First-principles data

Calculations on HfMoO$_5$ (space group Pm, #6) (+0.75% (001) biaxial strain) with DFT-PBEsol yield a volume of 14 Å³/atom.
Calculations on C$_7$Ge (space group P-43m, #215) (-1% (001) biaxial strain) with DFT-PBE yield a volume of 7 Å³/atom.
Calculations on BiH$_2$INa$_2$ (space group Pm, #6) with MACE-MPA-0 (machine-learned potential) (remark: doubtful: it relaxed to a cell whose proportions differ from the given one's by over 8%) yield a volume of 26 Å³/atom.
Calculations on greenockite (CdS) with DFT-PBEsol yield a volume of 25 Å³/atom. In experiments on CdS (P63mc), the volume is 25.12 Å³/atom (diffraction).
Calculations on ordered Ga$_{0.5}$Al$_{0.5}$N (space group P3m1, #156) (-0.5% (0001) biaxial strain) with BLYP yield a volume of 11 Å³/atom.
With PET-OMat-S (machine-learned potential), we obtain for HfN$_3$TaZr (space group P2$_1$/m, #11) a volume of 11 Å³/atom.
With DFT (LDA), we obtain for ordered Sb$_2$S$_{1.5}$Te$_{1.5}$ (space group C2/m, #12) a volume of 27 Å³/atom.
With MACE-MPA-0 (machine-learned potential), we obtain for InGaTe2 (space group C2/m) a volume of 28 Å³/atom.
With DFT-PBEsol, we obtain for ordered Cd$_{0.25}$Zn$_{0.75}$O (space group P3m1, #156) a volume of 13 Å³/atom.
Calculations on GeSb$_2$SnTe$_5$ (space group Cm, #8) (uniaxially strained by +1% along [001]) with DFT (LDA) yield a volume of 31 Å³/atom.
Calculations on ordered Hf$_{0.5}$Zr$_{0.5}$S$_2$ (space group P-3m1, #164) (+4.5% (0001) biaxial strain) with PBE+D3(BJ) yield a volume of 23 Å³/atom.
With PET-OMat-S+D3(BJ) (machine-learned potential), we obtain for ordered Hg$_{0.25}$Zn$_{0.75}$Se (space group P3m1, #156) a volume of 24 Å³/atom.